[TPSS] tetragonal Mn2CoPt (space group P4/mmm), on the lattice of Mn2CoNi: theoretical band gap = 0.00 eV
[PBE+D3] CdZn3Se4 (space group Pmm2), +3.6% biaxial strain in the (100) plane: directionally averaged hole effective mass (harmonic mean) = 0.165 m0
[PBE] rhombohedral Tl3SbTe3 (space group R3m), +3% shear strain between [1-100] and [0001]: electron band mass = 0.20 m0
[PBE] BaLaMn2O6 (space group P4/mmm), no spin: density of states within about 0.2 eV of the Fermi energy = 1.125 states/eV per atom, energy difference ΔE with respect to the ferromagnetically initialised state = 1180 meV per Mn atom
[PBEsol] orthorhombic MgCdHgO3 (space group Cmc21): volume = 15.1 A^3/atom
[PBE] c-ZrO2: theoretical direct band gap = 3.754 eV; vs measured: ZrO2 (monoclinic, P21/c): smallest direct gap 5.3 eV (electron energy loss spectroscopy)
[BLYP] orthorhombic Fe5NiSnGe (space group Amm2): density of states within about 0.2 eV of the Fermi energy = 0.649 states/eV per atom, spin polarisation in the vicinity of the Fermi level = -13.26 %, largest local magnetic moment (spin contribution) = 2.417 μ_B
[PBE+D3(BJ)] monoclinic HfSnSe4 (space group C2/m): theoretical direct band gap = 0.724 eV